{"formula": "SrMg6Ga2", "sg": "C2/m", "xc": "r2SCAN", "average volume per atom [Å³ per atom]": 24.4}
{"formula": "Zr₃ON", "sg": "C2/m", "xc": "r2SCAN", "average volume per atom [Å³ per atom]": 14.4}
{"formula": "chalcopyrite LiInTe2", "sg": "I-42d", "xc": "r2SCAN", "average volume per atom [Å³ per atom]": 33.8}
{"formula": "La4PdCu3", "sg": "Pmm2", "xc": "r2SCAN", "average volume per atom [Å³ per atom]": 25.3}
{"formula": "Gd₄Co₃Ga₁₆", "sg": "P4/mmm", "xc": "r2SCAN", "average volume per atom [Å³ per atom]": 17.3}
{"formula": "CaGe(BO₃)₂", "sg": "R3̄", "xc": "r2SCAN", "average volume per atom [Å³ per atom]": 10.0}
{"formula": "Cu₄Ge", "sg": "I4/m", "xc": "r2SCAN", "average volume per atom [Å³ per atom]": 12.2}
{"formula": "Ti₁₅GeS₃₂", "sg": "R3̄m", "xc": "r2SCANh", "average volume per atom [Å³ per atom]": 19.7}
{"formula": "Ba₃ZnO₄", "sg": "Pnma", "xc": "r2SCAN", "average volume per atom [Å³ per atom]": 17.8}
{"formula": "lutetium tantalate", "sg": "Pbcn", "xc": "r2SCAN+rVV10", "average volume per atom [Å³ per atom]": 12.8, "expt.": "LuTaO4 (P2/c): volume 11.92 Å³/atom (diffraction)"}
{"formula": "2H delafossite AuAlO₂", "xc": "r2SCAN+rVV10", "average volume per atom [Å³ per atom]": 11.0}
{"formula": "copper diphosphide", "sg": "P2₁/c", "xc": "r2SCAN+rVV10", "average volume per atom [Å³ per atom]": 15.8, "expt.": "volume 16.14 Å³/atom (diffraction)"}
{"formula": "Mn₁₅Ni₁₆Ag", "sg": "Fm3̄m", "xc": "r2SCAN", "average volume per atom [Å³ per atom]": 12.5}
{"formula": "Zr₁₆In₈ON₇", "sg": "P3̄m1", "case": "spin-restricted", "xc": "r2SCAN", "average volume per atom [Å³ per atom]": 17.5}
{"formula": "BaSr₇Bi₁₆O₄₈", "sg": "P3̄1m", "xc": "HSE06", "average volume per atom [Å³ per atom]": 16.1}
{"formula": "Er4AlS2", "sg": "Cmcm", "xc": "r2SCAN", "average volume per atom [Å³ per atom]": 23.4}
{"formula": "BaCaTi2O6", "sg": "Amm2", "xc": "r2SCAN+rVV10", "average volume per atom [Å³ per atom]": 12.1}
{"formula": "ordered ScMg₁.₅Hg₁.₅", "sg": "R3m", "xc": "r2SCAN", "average volume per atom [Å³ per atom]": 20.7}
{"formula": "Zr₂AgIn", "sg": "P4/mmm", "xc": "r2SCAN", "average volume per atom [Å³ per atom]": 20.8}
{"formula": "WBe₁₂", "sg": "I4/mmm", "xc": "r2SCAN", "average volume per atom [Å³ per atom]": 8.3}
{"formula": "Ag16Ge7RuO24", "sg": "P1", "xc": "r2SCAN", "average volume per atom [Å³ per atom]": 14.3}
{"formula": "BaCu₄As₃", "sg": "P4/mmm", "xc": "r2SCAN", "average volume per atom [Å³ per atom]": 18.8}
{"formula": "Y₂O₂(SeO₃)", "sg": "P2₁/c", "xc": "r2SCAN", "average volume per atom [Å³ per atom]": 16.1}
{"formula": "double perovskite barium magnesium tungstate", "xc": "r2SCAN+rVV10", "average volume per atom [Å³ per atom]": 13.2, "expt.": "volume 13.32 Å³/atom (diffraction)"}
{"formula": "CdAlSbSe", "sg": "Pmn21", "xc": "r2SCAN", "average volume per atom [Å³ per atom]": 28.9}
{"formula": "LaAu", "sg": "Pnma", "xc": "r2SCAN", "average volume per atom [Å³ per atom]": 27.6}
{"formula": "Zr₂GaSb₃", "sg": "P4̄m2", "xc": "PBEsol", "average volume per atom [Å³ per atom]": 21.9}
{"formula": "hexagonal LiZnSb", "sg": "P63mc", "xc": "r2SCAN", "average volume per atom [Å³ per atom]": 20.2}
{"formula": "Y₂RhGe", "sg": "P2₁/m", "xc": "r2SCAN", "average volume per atom [Å³ per atom]": 22.3}
{"formula": "InSn₂I₅", "sg": "I4/mcm", "xc": "r2SCAN", "average volume per atom [Å³ per atom]": 38.8}
{"formula": "Nd2NCl2F", "sg": "Ibam", "xc": "r2SCAN", "average volume per atom [Å³ per atom]": 19.3}
{"formula": "Lu₇Bi₈HfO₃₂", "sg": "I4", "xc": "r2SCAN", "average volume per atom [Å³ per atom]": 12.5}